{"compound": "AlB2", "space_group": "P6/mmm", "system": "ε_biax = +0.75% in the (10-10) plane", "method": "PET-OMAD-S (machine-learned potential)", "E_strained − E_unstrained [meV per atom]": 1.444, "mean in-plane normal stress in the tension-positive convention [GPa]": 3.478}
{"compound": "MgCdIn4O8", "space_group": "F-43m", "method": "SevenNet-0 (machine-learned potential)", "mean atomic volume [Å³/atom]": 13.9}
{"compound": "WSTe", "space_group": "P-3m1", "method": "DFT (LDA)", "remark": "doubtful: it includes the strain energy of another functional's geometry", "heat of formation [eV atom⁻¹]": -0.46}
{"compound": "SiS2", "space_group": "P21/c", "system": "ε_biax = +0.5% in the (100) plane", "method": "PBEsol+D3(BJ)", "calculated lowest direct band-gap energy E_dir [eV]": 3.006}
{"compound": "ThCr2Si2-type KNi2Se2", "method": "SevenNet-l3i5 (machine-learned potential)", "mean atomic volume [Å³/atom]": 20.4, "observed": "volume 20.49 Å³/atom (diffraction)"}
{"compound": "TiZrO4", "space_group": "Cmmm", "system": "ε_biax = -1% in the (001) plane", "method": "DFT (r2SCAN)", "calculated lowest direct band-gap energy E_dir [eV]": 2.617, "observed": "unstrained TiZrO4 (alloy, Pbcn): band gap 3.65 eV (diffuse reflectance at room temperature)"}
{"compound": "SnCs4O4", "space_group": "C2/c", "method": "DFT (PBE)", "lowest optical phonon frequency at Γ (imaginary shown as negative) [cm^-1]": 28.50}
{"compound": "HgMnRbCsF6", "space_group": "P42/mmc", "method": "DFT (PBEsol)", "remark": "doubtful", "maximum local spin moment [μB]": 4.195, "ΔE relative to the F-43m configuration [meV per atom]": 73.60}
{"compound": "MoSSe", "space_group": "P3m1", "method": "PBE+D3(BJ)", "mean atomic volume [Å³/atom]": 18.4}
{"compound": "YLuAl2O6", "space_group": "P-3m1", "system": "+3.6% uniaxial strain along [0001]", "method": "SCAN", "mean atomic volume [Å³/atom]": 11.6}
{"compound": "AlLiO2", "space_group": "P41212", "system": "ε_biax = +1.6% in the (001) plane", "method": "DFT (PBEsol)", "a-axis lattice constant [Å]": 5.256, "unit cell dimension c [Å]": 6.186, "calculated density [g/cc]": 2.562, "mean nearest-neighbour distance [Å]": 1.813, "minimum first-shell coordination distance d_min of Li [Å]": 1.949, "distance from Li to its farthest first-shell neighbor [Å]": 2.067, "observed": "unstrained AlLiO2 (P41212): a = 5.169, c = 6.268 Å; unstrained AlLiO2 (γ, P41212): density 2.55 g/cm³"}
{"compound": "Fe2MgSr3O6", "space_group": "P4/mmm", "method": "DFT (PBE)", "density of electronic states g(E) within roughly 0.4 eV on either side of the Fermi level [states/eV per atom]": 0.285, "degree of spin polarisation around EF [%]": -67.39, "maximum local spin moment [μB]": 3.114}
{"compound": "PtCo10Fe3", "space_group": "P3m1", "method": "DFT (PBEsol)", "calculated density [g/cc]": 10.24, "mean nearest-neighbour distance [Å]": 2.447, "a-axis lattice constant [Å]": 2.509, "unit cell dimension c [Å]": 28.34, "Pt-site bond length averaged over the 12 nearest neighbours [Å]": 2.586}
{"compound": "Ga2AlAs3", "space_group": "P3m1", "method": "GLLB-SC", "calculated E_gap [eV]": 1.10}
{"compound": "ReAsF", "space_group": "P-6m2", "method": "optB86b-vdW", "mean atomic volume [Å³/atom]": 14.8}
{"compound": "Al2AsSb", "space_group": "P-4m2", "system": "on the lattice of Ga2AsSb", "method": "PBE+D3", "single-crystal elastic constant C33 [GPa]": 89.15, "single-crystal elastic constant C44 [GPa]": 43.64, "Poisson's ratio (Voigt–Reuss–Hill average)": 0.257, "longitudinal acoustic velocity (polycrystalline average) [km s⁻¹]": 5.138, "shear sound speed (polycrystalline) [km s⁻¹]": 2.940, "Debye temperature ΘD from the average sound velocity [K]": 326.6}